{"formula": "B2O7Sc2Sr", "sg": "R32, rhombohedral", "xc": "MACE-MPA-0+D3(BJ) (machine-learned potential)", "lowest zone-center optical phonon frequency (negative if imaginary) [cm^-1]": 31.41}
{"formula": "Hf2O8SiZr", "sg": "P-4m2, tetragonal", "case": "P = 1.5 GPa", "xc": "PET-OMAD-S (machine-learned potential)", "volume per atom [Å^3/atom]": 10}
{"formula": "MgSiP2 (magnesium silicon phosphide)", "sg": "Pna2_1, orthorhombic", "xc": "DFT (LDA)", "electron effective mass [mₑ]": 0.52}
{"formula": "theta-alumina", "observed": "Al2O3 (corundum, R-3c): highest zone-centre phonon = 751 cm⁻¹ (ceramic, Raman backscattering)", "xc": "MACE-MPA-0 (machine-learned potential)", "remark": "without LO-TO splitting", "highest phonon wavenumber at q = 0 (without LO–TO splitting) [cm^-1]": 796}